Computed values

GaAl₂P₃ (space group Cc, No. 9) by r²SCAN -> mean force-constant self-term for Ga 166 N/m, mean force-constant self-term for Al 182 N/m, mean force-constant self-term for P 201 N/m
Mn₂GeO₄ (space group Pbam, No. 55), at 600 K by r2SCAN+U -> cubic anharmonic force as a percentage of the harmonic force at classical thermal displacements 20, percent of heat-carrying phonon scattering due to four-phonon processes 10, percentage of lattice thermal conductivity from wave-like tunnelling 18
spinel MgCr₂O₄ by r2SCAN+U (remark: without LO-TO splitting) -> highest optical phonon frequency at Γ 682 cm^-1; vs lab value: highest zone-centre phonon 684 cm⁻¹ (single crystal, Raman)
SiO₂ (space group I-43m, No. 217) by r²SCAN -> vibrational free energy at 50 K 105 meV atom⁻¹, vibrational free energy at 100 K 104 meV atom⁻¹, vibrational free energy at 200 K 97 meV atom⁻¹, vibrational free energy at 298 K 85 meV atom⁻¹, vibrational free energy at 600 K 19 meV atom⁻¹, vibrational free energy at 1000 K -117 meV atom⁻¹